DFT results

cubic ZrOSe(001) surface in #198, d_slab = 11.6 Å by LDA => E_vac − E_CBM 3.37 eV
CdI2-type hafnium diselenide, 2D sheet, layer count 2 by HSE06@PBE => E_vac − E_CBM 4.68 eV
cubic SiSn(110) surface in #216, 10.7 Å thick hydrogen-passivated film by LDA => E_vac − E_CBM 3.43 eV
WMoS2Se2, sheet by PBE (remark: doubtful) => E_vac − E_CBM 4.33 eV
α-quartz silica(0001) surface in #154, d_slab = 9.1 Å by HSE06@PBE => E_vac − E_CBM 4.12 eV; vs experiment: SiO2 (phase not stated): electron affinity 0.9 eV
zinc-blende ZnO(110) surface, d_slab = 6.4 Å by PBEsol => E_vac − E_CBM 4.70 eV; vs experiment: ZnO (P63mc): electron affinity 4.3 eV
monoclinic HfZrS4(010) surface in #14, d_slab = 12.5 Å by HSE06@PBE => E_vac − E_CBM 5.01 eV
hexagonal tungsten disulfide in #194, 2D sheet, layer number N = 1 by HSE06 => E_vac − E_CBM 3.63 eV; vs experiment: WS2 (R3m): electron affinity 3.62 eV (film, 1 layer, inverse photoemission with UPS)
rhombohedral Li2NbBiO6(11-20) surface in #148, d_slab = 5.2 Å by HSE06@PBE => E_vac − E_CBM 5.28 eV
trigonal In2GaP2As(11-20) surface in #156, d_slab = 4.1 Å by LDA => E_vac − E_CBM 3.78 eV
Bi2Sb2SeTe5, 2D sheet by r2SCAN+rVV10 => E_vac − E_CBM 4.40 eV
zinc-blende GaAs in F-43m, (110) surface, 10.1 Å film by r²SCAN => E_vac − E_CBM 4.11 eV; vs experiment: electron affinity 4.07 eV (single crystal, (110) face, photoelectric threshold minus gap)
trigonal CdHgZn2S4(11-20) surface in #156, d_slab = 6.0 Å by vdW-DF-cx => E_vac − E_CBM 3.77 eV
cubic boron nitride(110) surface in #216, d_slab = 7.7 Å by revTPSS => E_vac − E_CBM 4.07 eV; vs experiment: BN (cubic, F-43m): electron affinity -0.3 eV
scheelite-type barium tungstate(001) surface, d_slab = 12.9 Å by rSCAN => E_vac − E_CBM 2.50 eV
vacancy-ordered double perovskite cesium tellurium iodide(111) surface, d_slab = 6.7 Å by PBEsol => E_vac − E_CBM 4.12 eV
Zn2SSe in Cm, (010) surface, 9.7 Å film by LDA => E_vac − E_CBM 3.55 eV
cubic boron arsenide(110) surface, d_slab = 15.3 Å by LDA => E_vac − E_CBM 4.94 eV
α-HAlO2(010) surface, d_slab = 7.1 Å by HSE06@PBE => E_vac − E_CBM 2.21 eV
InGaAlAs3, film with its surfaces parallel to the (100) planes, t_film ≈ 8 Å, surface ∥ parent {100}_tet, Sb replacing the outermost As by PBEsol => E_vac − E_CBM 4.05 eV
Si3C5 in Cm, sheet, 2 layers by HSE06@PBE (remark: doubtful) => E_vac − E_CBM 3.85 eV
trigonal CdZnSSe(11-20) surface in #156, d_slab = 8.2 Å by PBE => E_vac − E_CBM 4.09 eV
rhombohedral MgZnO2(10-10) surface in #166, d_slab = 5.2 Å by LDA => E_vac − E_CBM 3.74 eV
trigonal GeSi2(11-20) surface in #156, 5.9 Å thick hydrogen-passivated film by rSCAN => E_vac − E_CBM 3.22 eV